DFT results

* Cr₂CN in No. 123: DFT (PBE) density of states within about 0.4 eV of the Fermi energy 0.769 states/eV per atom, shear modulus (VRH average) 144.8 GPa, Young's modulus E in the Hill approximation 364.4 GPa, largest local magnetic moment (spin contribution) 1.832 μ_B
* ScAlSiO in R-3m: SevenNet-l3i5 (machine-learned potential) bulk modulus B 84 GPa
* β-CuSe: DFT (r2SCAN) a-axis length 3.922 angstrom, b lattice parameter 7.018 angstrom, lattice parameter c 17.14 angstrom, theoretical density 6.020 g/cc, mean nearest-neighbour distance 2.357 angstrom, minimum first-shell distance around Cu 2.286 angstrom; vs measured: CuSe (klockmannite (α), P63/mmc): density 5.99 g/cm³
* w-AlN: HSE06@PBE theoretical bandgap 5.38 eV; vs measured: band gap 6.1 eV
* Li2O in Fm-3m: GW (G0W0@PBE) theoretical minimum direct energy gap 7.848 eV
* LaAlSc₂O₆ (lanthanum aluminum scandium oxide) in No. 164: DFT (PBEsol) E_f -3.16 eV atom⁻¹
* Sn₄Ge₃Pb₃ in No. 44: revTPSS density of states within about 0.2 eV of the Fermi energy 0.199 states/eV per atom
* SnO (tin oxide) in No. 31, (010) in-plane biaxial strain of +1.2%: HSE06@PBE theoretical minimum direct energy gap 2.853 eV; vs measured: unstrained SnO (P4/nmm): smallest direct gap 2.27 eV
* W3S4Se2, sheet, +2.4% biaxial strain in its plane: GLLB-SC theoretical minimum direct energy gap 1.834 eV
* Li₄NH in No. 88: DFT (PBEsol) (remark: without LO-TO splitting) maximum zone-center phonon frequency (no LO-TO splitting) 897 cm-1; vs measured: highest zone-centre phonon 775 cm⁻¹ (powder, Raman spectroscopy)
* Ge₂Ga₂Se₅ in No. 164: rev-vdW-DF2 a-axis length 3.839 angstrom, lattice parameter c 15.69 angstrom, theoretical density 5.638 g/cc, mean nearest-neighbour distance 2.655 angstrom, minimum first-shell distance around Ga 2.528 angstrom, first-shell Ga bond distance (max.) 2.852 angstrom
* NbZrTiO₆ (niobium zirconium titanium oxide) in No. 156: SevenNet-0 (machine-learned potential) elastic tensor component C44 120.0 GPa, Poisson's ratio from the Hill-averaged bulk and shear moduli 0.324, isotropic aggregate VP 7.490 km/s, transverse sound velocity vt of the polycrystalline aggregate 3.825 km/s, ΘD (elastic) 583.0 K
* RuIrGeSi in No. 99, (001) in-plane biaxial strain of +0.5%: DFT (PBEsol) min. optical phonon freq. at Γ (imag. as negative) 53.11 cm-1
* SnHfSi₂O₈ in No. 44, (001) in-plane biaxial strain of +0.8%: DFT (PBEsol) average volume per atom 10.2 Å3/atom
* rhombohedral BiFeO3 in R3c, +2.25% biaxial strain in the (0001) plane: DFT (r2SCAN) average volume per atom 12.8 Å3/atom; vs measured: unstrained BiFeO3 (R3c): volume 12.46 Å³/atom (298 K, diffraction)
* La-Pd-In compound LaPd₂In in No. 194, under 8 GPa: DFT-LDA (remark: doubtful: the average over energy may be far from the value at the Fermi level itself, and can even change the other way) density of states within about 0.2 eV of the Fermi energy 0.507 states/eV per atom